DFT results

[PBEsol] InAlAs2 in R3m, neutral Al vacancy (site 1 of 2), 32-atom cell: computed max. energy gap near E_F = 0.297 eV, computed E_gap (HOMO-LUMO) = 0.000 eV
[SCAN] Ga2AlP3 in C2/m: computed max. energy gap near E_F = 1.031 eV, computed E_gap (HOMO-LUMO) = 1.031 eV
[PBE] Sr2HfZrO6 in I4/m, No. 87, La at the Sr position, on 1 of 8 sublattice sites: computed max. energy gap near E_F = 3.907 eV, computed E_gap (HOMO-LUMO) = 0.000 eV
[HSE03] CdZnO2 in P3m1, No. 156: computed max. energy gap near E_F = 1.030 eV, computed E_gap (HOMO-LUMO) = 1.030 eV
[HSE06] In2SeS, Sb at the Se position in a sheet, on 1 of 8 sublattice sites: computed max. energy gap near E_F = 1.474 eV, computed E_gap (HOMO-LUMO) = 0.792 eV, net magnetic moment of the simulation cell (spin only) = 1 μ_B, largest single-site spin moment (m_max) = 0.262 μ_B
[HSE06@PBE] YAlO3 in Imma: computed max. energy gap near E_F = 6.300 eV, computed E_gap (HOMO-LUMO) = 6.300 eV
[r2SCAN] alpha-PbO2-type zinc fluoride, Cu at the Zn position, 25% Cu-doped: computed max. energy gap near E_F = 1.643 eV, computed E_gap (HOMO-LUMO) = 1.004 eV [experiment: undoped ZnF2 (P42/mnm): band gap 7.0 eV]
[PBE0@PBE] Ga3PAs2 in Imm2, neutral As-on-Ga antisite (next to 2 As and 2 P), 30-atom cell: computed max. energy gap near E_F = 1.445 eV, computed E_gap (HOMO-LUMO) = 1.445 eV
[HSE06@PBE] ZrO2 in Pca21: computed max. energy gap near E_F = 5.890 eV, computed E_gap (HOMO-LUMO) = 5.890 eV [experiment: ZrO2 (P21/c): band gap 5.5 eV]
[PBE0] γ-silicon nitride in Fd-3m, No. 227, neutral Si vacancy defect (4-fold site), 28-atom supercell (remark: doubtful): computed max. energy gap near E_F = 2.696 eV [experiment: undoped Si3N4 (γ, spinel, Fd-3m): band gap 5.05 eV (direct)]
[PBE+D3(BJ)+SOC] In4GaAlP6 in Pm, No. 6, As at the P position (next to 2 Ga and 2 In), on 1 of 12 sublattice sites: computed max. energy gap near E_F = 0.730 eV, computed E_gap (HOMO-LUMO) = 0.730 eV
[PBEsol] In2GaP3 in P3m1, No. 156, neutral Ga vacancy defect, 24-atom supercell: computed max. energy gap near E_F = 0.665 eV, computed E_gap (HOMO-LUMO) = 0.000 eV
[HSE06] InGaN2 in I-42d: computed max. energy gap near E_F = 1.487 eV, computed E_gap (HOMO-LUMO) = 1.487 eV [experiment: In0.5Ga0.5N (alloy, wurtzite, P63mc): band gap 1.75 eV (film, 295 K, optical absorption)]
[HSE06@PBE] WMoS2Se2 in P3m1: computed max. energy gap near E_F = 0.713 eV, computed E_gap (HOMO-LUMO) = 0.713 eV [experiment: WMoS2Se2 (alloy, P63/mmc): optical gap 1.74 eV (nanostructure, UV-Vis absorbance)]
[r2SCAN] MgZn5O6 in P2: computed max. energy gap near E_F = 1.569 eV, computed E_gap (HOMO-LUMO) = 1.569 eV
[r2SCAN] GaAl2Sb3 in P3m1, No. 156, Cd at the Al position (site 1 of 2), on 1 of 8 sublattice sites: computed max. energy gap near E_F = 0.615 eV, computed E_gap (HOMO-LUMO) = 0.000 eV